InAlNSb in R3m, rhombohedral by TPSS (remark: doubtful) → density of states within about 0.4 eV of the Fermi level 0.226 states/eV per atom
Si7C6Ge in Imm2, orthorhombic by PBE+D3 → density of states within about 0.4 eV of the Fermi level 0.070 states/eV per atom
WTi4C5 in R-3m, rhombohedral, S-for-C substitution (site 2 of 3), 5% S doping by PBEsol → density of states within about 0.4 eV of the Fermi level 0.293 states/eV per atom
Ge5C in P3m1, trigonal, neutral He interstitial, supercell of 24 atoms by LDA → density of states within about 0.4 eV of the Fermi level 0.114 states/eV per atom
Si3C in P-4m2, tetragonal, B-for-C substitution, 1 out of 8 by PBE (remark: doubtful) → density of states within about 0.4 eV of the Fermi level 0.171 states/eV per atom
LiCo2 in P63/mmc, hexagonal by PBE → density of states within about 0.4 eV of the Fermi level 0.992 states/eV per atom, spin polarisation near the Fermi level -63.16 %, largest spin moment on one atom 1.650 μB
WNbS2Se2 in P3m1, trigonal, neutral Se monovacancy (next to 3 Nb), supercell of 24 atoms by PBE+D3(BJ) → density of states within about 0.4 eV of the Fermi level 0.264 states/eV per atom
Y2ZnCu in Fm-3m, cubic by PBEsol → density of states within about 0.4 eV of the Fermi level 0.833 states/eV per atom, energy of mixing from YZn and YCu in the Pm-3m structure 17.69 meV/atom
TiWSn4 in Fdd2, orthorhombic by PBEsol → density of states within about 0.4 eV of the Fermi level 0.573 states/eV per atom
PtZnGa2Al2 in R3m, rhombohedral, neutral Pt-on-Ga antisite defect (4-fold site), supercell of 24 atoms by PBEsol → density of states within about 0.4 eV of the Fermi level 0.357 states/eV per atom
Ti3Zr2N5 in C2/m, monoclinic by PBE (remark: doubtful: the k-mesh, or the interpolation on it, may be too coarse) → density of states within about 0.4 eV of the Fermi level 0.427 states/eV per atom
MoGeSi in I4mm, tetragonal, neutral Si-on-Mo antisite defect, supercell of 27 atoms by LDA → density of states within about 0.4 eV of the Fermi level 0.291 states/eV per atom
(010) orthorhombic platinum silicide surface, 3.6 Å thick by optB88-vdW (remark: doubtful) → density of states within about 0.4 eV of the Fermi level 0.519 states/eV per atom
titanium aluminide in P-6m2, hexagonal, Zr-for-Ti substitution, 1 out of 18 by PBEsol → density of states within about 0.4 eV of the Fermi level 1.078 states/eV per atom
NbWAl6 in P4/mmm, neutral Al vacancy (next to 8 Al, 2 Nb and 2 W), 32-atom cell by LDA → density of states within about 0.4 eV of the Fermi level 0.293 states/eV per atom
TiMoN2 in P-6m2, hexagonal, Sn-for-Mo substitution, 25% Sn doping by PBEsol → density of states within about 0.4 eV of the Fermi level 0.514 states/eV per atom
WMo3N4 in P-6m2, hexagonal by PW91 → density of states within about 0.4 eV of the Fermi level 0.424 states/eV per atom
Hf3Zr2N5 in C2/m, neutral N vacancy (next to 3 Hf and 3 Zr), 30-atom cell by r2SCAN → density of states within about 0.4 eV of the Fermi level 0.312 states/eV per atom
triiron nitride in P6322, hexagonal by TPSS → density of states within about 0.4 eV of the Fermi level 0.794 states/eV per atom, spin polarisation near the Fermi level -46.39 %, largest spin moment on one atom 2.123 μB [experimental value: ordered moment 2.2 μB (powder, for Fe, 4.2 K, time-of-flight neutron diffraction)]
tungsten in Im-3m, cubic, substitutional Mo impurity, 6.25% Mo doping by WC → density of states within about 0.4 eV of the Fermi level 0.482 states/eV per atom
RuNiAgAl2 in I4mm, tetragonal, neutral Ni-on-Ru antisite defect, supercell of 25 atoms by r2SCAN → density of states within about 0.4 eV of the Fermi level 0.401 states/eV per atom
NiPt3Si4 in Pm, monoclinic, As-for-Si substitution (next to 1 Ni, 5 Pt and 2 Si), 25% As doping by LDA → density of states within about 0.4 eV of the Fermi level 0.342 states/eV per atom
face-centered cubic platinum, neutral H interstitial, supercell of 27 atoms by PW91 (remark: doubtful) → density of states within about 0.4 eV of the Fermi level 1.430 states/eV per atom
Cu2Zn in I4/mmm by LDA → density of states within about 0.4 eV of the Fermi level 0.277 states/eV per atom
BaMn2Sb2 in I4/mmm by PBEsol (remark: not the ground state) → density of states within about 0.4 eV of the Fermi level 0.876 states/eV per atom, spin polarisation near the Fermi level -32.90 %, largest spin moment on one atom 3.381 μB [experimental value: ordered moment 3.83 μB (tetragonal ThCr2Si2-type, single crystal, for Mn, 6 K, single-crystal neutron diffraction)]
LiCu3 in Fmmm, neutral Cu vacancy (site 2 of 2), under -0.5% of biaxial strain in the (110) plane, 32-atom cell by PBE+D3(BJ) → density of states within about 0.4 eV of the Fermi level 0.322 states/eV per atom
molybdenum mononitride in P63/mmc, hexagonal by LDA → density of states within about 0.4 eV of the Fermi level 0.405 states/eV per atom
AlCu in P-6m2, hexagonal by PBE (remark: doubtful) → density of states within about 0.4 eV of the Fermi level 0.239 states/eV per atom
Si5C3Ge2 in R3m by PBE → density of states within about 0.4 eV of the Fermi level 0.183 states/eV per atom
GaAlNAs in R3m, rhombohedral, neutral As monovacancy, supercell of 28 atoms by PBEsol → density of states within about 0.4 eV of the Fermi level 0.137 states/eV per atom
Fe3InC in Pm-3m by PBE → density of states within about 0.4 eV of the Fermi level 0.964 states/eV per atom, spin polarisation near the Fermi level -35.11 %, largest spin moment on one atom 1.155 μB
Ti9WGe6 in Amm2, orthorhombic, neutral Ti monovacancy (site 1 of 4), supercell of 32 atoms by PBE → density of states within about 0.4 eV of the Fermi level 0.773 states/eV per atom